Calculated properties

Formula & Space group & Case & Theory & Remark & Result & experimental value \\
\hline
Hf$_{4}$SSe$_{6}$Te & Cm & neutral Te-on-Se antisite defect (site 4 of 6), supercell size: 36 atoms & r2SCAN+D3(BJ)-ATM & - & theoretical largest eigenvalue gap in the neighborhood of the Fermi level 0.376 eV; theoretical gap between the highest occupied and lowest unoccupied levels 0.376 eV & - \\
Ti$_{6}$Bi$_{2}$N & P$\bar{3}$m1 & (0001)-oriented surface, 4.8 Å slab & HSE06 & doubtful: it includes the strain energy of another functional's geometry & specific surface energy 1.5 J m⁻² & - \\
imiterite Ag$_{2}$HgS$_{2}$ & - & (010)-oriented surface, 7.9 Å slab & PBEsol & - & theoretical band gap E$_{g}$ 0.5 eV & - \\
InGa$_{4}$Bi & P6/mmm & (11$\bar{2}$0)-oriented surface, 4.7 Å slab & r2SCAN & doubtful & work function 4.4 eV & - \\
BaGaAlSe$_{4}$ & P4/nbm & - & PET-OMAD-S+D3(BJ) (machine-learned potential) & - & elastic stiffness constant C$_{44}$ 16.33 GPa; frequency of the highest optical mode at Γ in the computed cell 386.2 1/cm; Poisson's ratio (Voigt–Reuss–Hill average) 0.275; polycrystalline longitudinal elastic wave velocity v$_{l}$ 3.371 km s⁻¹; polycrystalline shear wave velocity 1.877 km s⁻¹; θ$_{D}$ from the mean sound velocity 208.6 K & - \\
In$_{2}$GaAl$_{3}$As$_{6}$ & P1 & Si on the Ga site, substituted fraction x = 1/4 & PBEsol & doubtful & energy of substitution 1.2 eV & - \\
V2Mo & I4/mmm & (110) surface, 10.6 Å film & r2SCAN+SOC & - & specific surface energy 2.7 J m⁻² & - \\
Sc$_{7}$Si$_{2}$Te$_{2}$ & Imm2 & - & r2SCAN & - & unit-cell parameter a 3.996 Å; b 13.82 Å; unit-cell edge length c 8.819 Å & - \\
NaLiMn$_{2}$Cl$_{6}$ & R3 & - & WC & - & average electron effective mass 2.83 mₑ & - \\
Mn$_{2}$AlB$_{2}$ MAB phase & Cmmm & - & PBEsol & - & average DOS within approximately ±0.4 eV of the Fermi level 0.599 states/eV per atom; spin polarization around the Fermi energy 14.55 %; maximum local spin moment 0.355 Bohr magnetons & ordered moment = 0.71 μB (for Mn, at 1.6 K, by neutron diffraction) \\
LaNdAl$_{2}$O$_{2}$Se$_{4}$ & Cm & - & HSE06 & - & net magnetic moment μ 0.3 μ_B/atom & - \\
L12 Ni$_{3}$Al & - & Nb on the Al site, substituted fraction x = 1/8 & r2SCAN+rVV10 & doubtful & cell spin magnetic moment 5.266 Bohr magnetons & - \\
Sc2ZnAl2 & P4/mbm & (100) surface, 9.8 Å film & PBEsol & - & specific surface energy 1.6 J m⁻² & - \\
Zr$_{5}$S$_{2}$ & C2/c & (001)-oriented surface, 15.9 Å slab & r2SCAN+SOC & doubtful: it includes the strain energy of another functional's geometry & specific surface energy 1.7 J m⁻² & - \\
Ba$_{2}$Sr$_{2}$Ga$_{12}$AlIn$_{3}$ & I4mm & - & r2SCAN & - & BaSrGa$_{6}$Al$_{2}$–BaSrGa$_{6}$In$_{2}$ mixing energy (P4mm endmembers as reference) -0.348 meV/atom & - \\
Cu2ZnSnS4 & I-42m & - & PBEsol & doubtful: the gap is so narrow that the bands may be crossed or inverted & theoretical band gap E$_{g}$ 0.0 eV & - \\
Au$_{2}$Sb & P6$_{3}$/mmc & (0001)-oriented surface, 4.3 Å slab & TM & - & work function 4.6 eV & - \\
ilmenite-type MgGeO$_{3}$ & - & Ru on the Ge site, substituted fraction x = 1/8 & rSCAN & - & cell spin magnetic moment 2 Bohr magnetons; maximum local spin moment 1.566 Bohr magnetons & - \\
AcLaTl$_{2}$Te$_{3}$Se & Pm & - & SevenNet-l3i5 (machine-learned potential) & - & modulus of rigidity (Hill average) 10.47 GPa; aggregate Young's modulus Y (VRH) 27.38 GPa; frequency of the highest optical mode at Γ in the computed cell 128.1 1/cm; AcLaTl$_{2}$Se$_{4}$–AcLaTl$_{2}$Te$_{4}$ mixing energy (P2/m endmembers as reference) 1.781 meV/atom; Poisson's ratio (Voigt–Reuss–Hill average) 0.308; polycrystalline longitudinal elastic wave velocity v$_{l}$ 2.395 km s⁻¹ & - \\
Ti$_{2}$NbVO$_{8}$ & Immm & Zr on the Ti site, substituted fraction x = 1/8 & HSE06 & - & theoretical gap between the highest occupied and lowest unoccupied levels 2.142 eV; cell spin magnetic moment 8 Bohr magnetons; maximum local spin moment 1.619 Bohr magnetons & - \\
Sc$_{2}$GeTe & P6$_{3}$/mmc & Sb on the Ge site, substituted fraction x = 1/8 & BEEF-vdW & - & average DOS within approximately ±0.4 eV of the Fermi level 0.313 states/eV per atom & - \\
In$_{6}$Se$_{3}$S$_{2}$ & C2/m & neutral vacant S site, supercell size: 33 atoms, reference: pure elements & PBEsol & - & ΔE$_{f}$ 1.5 eV & - \\
Ta$_{8}$W & I4/mmm & (100)-oriented surface, 19.6 Å slab & PBEsol & - & average DOS within approximately ±0.2 eV of the Fermi level 0.979 states/eV per atom & - \\
LaAgSeTe & R-3m & - & SevenNet-0+D3(BJ) (machine-learned potential) & without LO-TO splitting & highest optical phonon frequency at Γ 158 1/cm & - \\
YB2C2 & I4/mcm & (101) surface, 12.7 Å film & HSE06 & - & work function 3.0 eV & - \\
Zr$_{5}$Ga$_{2}$Sb & Fmmm & neutral Ga-on-Zr antisite defect (11-fold site), supercell size: 32 atoms, reference: pure elements & PET-OMAD-S (machine-learned potential) & - & ΔE$_{f}$ 1.0 eV & - \\
Co6PdNi & P3m1 & (11-20) surface, 6.3 Å film & PBEsol & - & average DOS within approximately ±0.2 eV of the Fermi level 1.143 states/eV per atom; spin polarization around the Fermi energy -71.42 %; maximum local spin moment 1.985 Bohr magnetons & - \\
SrYO & P$\bar{1}$ & neutral vacant O site (site 1 of 2), supercell size: 36 atoms, reference: pure elements & SevenNet-0 (machine-learned potential) & - & ΔE$_{f}$ 5.8 eV & - \\
HfCuSn & P31m & Zn on the Cu site, substituted fraction x = 1/9 & r2SCAN & - & energy of substitution 0.4 eV & - \\
ScCoCuSn & F$\bar{4}$3m & Au on the Cu site, substituted fraction x = 1/8 & PBEsol & - & energy of substitution 0.0 eV & - \\
ordered Sr$_{0.25}$Ca$_{0.75}$Zn$_{2}$ & P3m1 & neutral vacant Zn site (site 1 of 4), supercell size: 36 atoms, reference: pure elements & AM05 & doubtful: it includes the strain energy of another functional's geometry & ΔE$_{f}$ 1.6 eV & - \\
GeSiC3 & Cm & - & LDA & - & average DOS within approximately ±0.4 eV of the Fermi level 0.137 states/eV per atom & - \\